| Crystal | Space group | System | Functional | Remark | Result | lab value |
|---|---|---|---|---|---|---|
| MoP | P63/mmc | started as P63/mmc | TPSS | - | density of states within about 0.4 eV of the Fermi level 0.409 states/eV per atom | - |
| Mg2Co3Cu3C2 | P-4m2, tetragonal | P = 7.5 GPa | DFT (r2SCAN) | - | lattice constant a 3.780 Å; lattice constant c 7.508 Å; density 6.813 g/cm³; mean distance to the nearest neighbour 2.028 Å; shortest distance from Mg to its first shell of neighbours 2.591 Å; longest distance from Mg to its first shell of neighbours 2.738 Å | - |
| MoZrN2 | P-6m2, hexagonal | - | DFT (LDA) | without LO-TO splitting | highest zone-center phonon frequency 566 cm-1 | - |
| TaSnS8 | P422, tetragonal | - | DFT-PBEsol | - | theoretical band gap 0.00 eV | - |
| 1T-tin diselenide | - | +1% uniaxial deformation along [1-100] | rev-vdW-DF2 | - | volume 27.0 Å³/atom | unstrained SnSe2 (P-3m1): volume 25.74 Å³/atom (diffraction) |
| HfTiSi4 | Amm2, orthorhombic | +1.2% uniaxial deformation along [100] | PET-OMat-S (machine-learned potential) | - | volume 15.5 Å³/atom | - |
| TiTaSiGe | Pmm2, orthorhombic | +1.6% (010) biaxial strain, out-of-plane dimension fixed | DFT-PBEsol | - | mean distance to the nearest neighbour 2.603 Å; shortest distance from Ta to its first shell of neighbours 2.580 Å; longest distance from Ta to its first shell of neighbours 3.127 Å | - |
| CaCN2 (calcium cyanamide) | R-3m, rhombohedral | (0001) in-plane biaxial strain of +1% | DFT (r2SCAN) | - | mean electron effective mass 0.60 m_e | - |
| Sc5InN6 | P2/m, monoclinic | - | SevenNet-l3i5+D3(BJ) (machine-learned potential) | - | lowest optical phonon at the zone centre (negative if imaginary) 129.2 cm⁻¹ | - |
| AuBiAsBr | R3m, rhombohedral | +1.6% uniaxial deformation along [1-100] | PBE+D3(BJ) | - | density of states within about 0.2 eV of the Fermi level 0.126 states/eV per atom; energy relative to the unstrained cell 0.841 meV/atom; uniaxial stress, positive in tension 0.547 GPa | - |
| corundum-type gallium oxide | - | (0001) in-plane biaxial strain of -0.8% | DFT-PBEsol | - | lattice constant a 4.966 Å; lattice constant c 13.54 Å; density 6.457 g/cm³; mean distance to the nearest neighbour 1.924 Å; shortest distance from O to its first shell of neighbours 1.924 Å; longest distance from O to its first shell of neighbours 2.074 Å | unstrained Ga2O3 (α (corundum type), R-3c): a = 4.979, c = 13.429 Å (297 K, X-ray diffraction); unstrained Ga2O3 (α, R-3c): density 6.44 g/cm³ (X-ray density) |
| Ge2N2O | Cmc21 | - | MACE-MPA-0 (machine-learned potential) | without LO-TO splitting | highest zone-center phonon frequency 782 cm-1 | - |
| AlGaAsP | Pmm2, orthorhombic | (010) in-plane biaxial strain of +1.2% | DFT-PBE | - | volume 22.6 Å³/atom | - |
| Zn3TeO6 (zinc orthotellurate) | R3, rhombohedral | in the Ni3TeO6 lattice | HSEsol | - | theoretical smallest direct gap 3.372 eV | - |
| MnP-type PdGe | Pnma | - | DFT-PBEsol | - | volume 15.8 Å³/atom | volume 15.75 Å³/atom (diffraction) |
| Ti2TaVC4 | C2/m, monoclinic | (001) in-plane biaxial strain of -4.5% | GFN1-xTB (tight binding) | - | energy relative to the unstrained cell 80.54 meV/atom; mean in-plane stress, positive in tension -36.34 GPa | - |
| WMo | Imma, orthorhombic | -2.4% uniaxial deformation along [010] | PET-MAD-S 1.6 (machine-learned potential) | - | energy relative to the unstrained cell 7.851 meV/atom; uniaxial stress, positive in tension -6.578 GPa | - |
| BiInGa2O6 | R3, rhombohedral | +2.4% shear, axes [1-100] and [0001] | DFT-PBE | - | energy relative to the unstrained cell 1.196 meV/atom; shear stress 1.222 GPa | - |
| Cd2ZnSe3 | P3m1, trigonal | - | PBE0@PBE | - | theoretical band gap 2.09 eV | Cd2ZnSe3 (alloy, P63mc): band gap 1.99 eV (295 K, photoluminescence) |
| LiNbO2 | P63/mmc | +1% biaxial strain in the (0001) plane | DFT (LDA) | - | theoretical smallest direct gap 1.576 eV | - |
| Nb4MnC2S4 | P2/m, monoclinic | - | DFT-PBEsol | - | shortest distance from C to its first shell of neighbours 2.188 Å; longest distance from C to its first shell of neighbours 2.217 Å | - |
| C54 NbSi2 | Fddd | - | PET-MAD-S 1.6 (machine-learned potential) | without LO-TO splitting | highest zone-center phonon frequency 411 cm-1 | - |
| rock-salt indium nitride | Fm-3m, cubic | - | DFT (LDA) | - | volume 12.4 Å³/atom | InN (P63mc): volume 15.39 Å³/atom (diffraction) |
| Y2RhZn | P4/mmm | +1.5% biaxial strain in the (001) plane | DFT-PBEsol | - | theoretical band gap 0.00 eV | - |
| Hg2CrO4 | I4/mmm, tetragonal | - | TPSS | - | theoretical band gap 0.00 eV | - |
| InGaAsSb | Pmm2, orthorhombic | P = 2 GPa | DFT-PBE | - | density of states within about 0.2 eV of the Fermi level 0.392 states/eV per atom | - |
| cubic lead titanate | Pm-3m, cubic | P = 8 GPa | DFT-PBEsol | - | lowest optical phonon at the zone centre (negative if imaginary) -116.3 cm⁻¹ | - |
| HfTi2Nb2N5 | R3m, rhombohedral | - | RPBE | doubtful | density of states within about 0.2 eV of the Fermi level 0.389 states/eV per atom | - |
| Li7VAs4 | C2/c | - | DFT-PBEsol | - | shortest distance from Li to its first shell of neighbours 2.532 Å; longest distance from Li to its first shell of neighbours 3.084 Å | - |
| Na3AlCSe | Ima2, orthorhombic | (001) in-plane biaxial strain of +1% | DFT-PBEsol | - | energy relative to the unstrained cell 0.568 meV/atom; mean in-plane stress, positive in tension 0.558 GPa | - |
| Ti3Ta3Ru4Cu2 | P-3m1 | -2.4% biaxial strain in the (0001) plane | DFT-PBE | - | energy relative to the unstrained cell 18.40 meV/atom; mean in-plane stress, positive in tension -8.428 GPa | - |
| Sc2Ge2Te5 | P-3m1, trigonal | - | rev-vdW-DF2 | - | mean electron effective mass 0.50 m_e | - |